{"formula": "GeSe8V4", "sg": "Imm2", "xc": "r2SCAN meta-GGA", "volume [Å³/atom]": 21.6}
{"formula": "SrHfS3 (strontium hafnium sulfide)", "sg": "C2/m", "xc": "r2SCAN+rVV10", "volume [Å³/atom]": 24.1}
{"formula": "thallium lead telluride Tl4PbTe3", "sg": "I4/mcm", "xc": "r2SCAN+rVV10", "volume [Å³/atom]": 32.3, "experiment": "volume = 31.96 Å³/atom (diffraction)"}
{"formula": "strontium palladium silicide SrPd2Si", "sg": "Pmmn", "xc": "r2SCAN meta-GGA", "volume [Å³/atom]": 21.2}
{"formula": "C13H8Cu2N3O4", "sg": "Cc", "xc": "r2SCAN+rVV10", "volume [Å³/atom]": 10.6}
{"formula": "CuSe2 (copper diselenide)", "sg": "Pnnm", "xc": "r2SCAN meta-GGA", "volume [Å³/atom]": 19.6, "experiment": "volume = 19.43 Å³/atom (diffraction)"}
{"formula": "thorium vanadium boride ThVB4", "sg": "Cmmm", "xc": "r2SCAN meta-GGA", "volume [Å³/atom]": 11.0}
{"formula": "calcium scandium fluoride Ca2ScF7", "sg": "P21/c", "xc": "r2SCAN meta-GGA", "volume [Å³/atom]": 12.1}
{"formula": "lithium promethium osmium oxide LiPm2OsO6", "sg": "P21/c", "xc": "r2SCAN meta-GGA", "volume [Å³/atom]": 12.0}
{"formula": "yttrium chromium selenide YCrSe3", "sg": "Pnma", "xc": "r2SCAN meta-GGA", "volume [Å³/atom]": 21.6}
{"formula": "rubidium copper niobium chloride RbCuNb3Cl9", "sg": "P-1", "xc": "r2SCAN meta-GGA", "volume [Å³/atom]": 23.3, "experiment": "volume = 22.86 Å³/atom (diffraction)"}
{"formula": "strontium platinum arsenide Sr3Pt4As4", "sg": "Immm", "xc": "r2SCAN meta-GGA", "volume [Å³/atom]": 22.4}
{"formula": "La-Ru-Ag compound La6Ru3Ag", "sg": "P21/m", "xc": "r2SCAN meta-GGA", "volume [Å³/atom]": 29.2}
{"formula": "francium tungsten fluoride FrWF6", "sg": "C2/c", "xc": "r2SCAN+U", "volume [Å³/atom]": 20.0}
{"formula": "Sc-Ir-Al compound ScIrAl", "sg": "P-62m", "xc": "r2SCAN meta-GGA", "volume [Å³/atom]": 17.1}
{"formula": "Ta-V-Ru compound Ta2VRu", "sg": "P4/mmm", "xc": "r2SCAN meta-GGA", "volume [Å³/atom]": 15.6}
{"formula": "lithium barium iodide Li2BaI4", "sg": "I-42d", "xc": "r2SCAN+rVV10", "volume [Å³/atom]": 37.5}
{"formula": "AsB2InNb4", "sg": "P-6m2", "xc": "r2SCAN meta-GGA", "volume [Å³/atom]": 15.8}
{"formula": "sodium terbium yttrium telluride Na4TbY3Te8", "sg": "R-3m", "xc": "r2SCAN+rVV10", "volume [Å³/atom]": 31.1}
{"formula": "cesium manganese chromium fluoride Cs2MnCr3F12", "sg": "R-3m", "xc": "r2SCAN+U", "volume [Å³/atom]": 16.1}
{"formula": "cobalt ruthenium antimonide CoRuSb4", "sg": "P2/m", "xc": "r2SCAN meta-GGA", "volume [Å³/atom]": 20.8}
{"formula": "Fr3ZnBr5", "sg": "I4/mcm", "xc": "r2SCAN+rVV10", "volume [Å³/atom]": 39.5}
{"formula": "Ba2CF2N2", "sg": "P-3m1", "xc": "r2SCAN meta-GGA", "volume [Å³/atom]": 20.1}
{"formula": "lanthanum plutonium nitride LaPu2N4", "sg": "Cmc21", "xc": "r2SCAN meta-GGA", "volume [Å³/atom]": 15.4}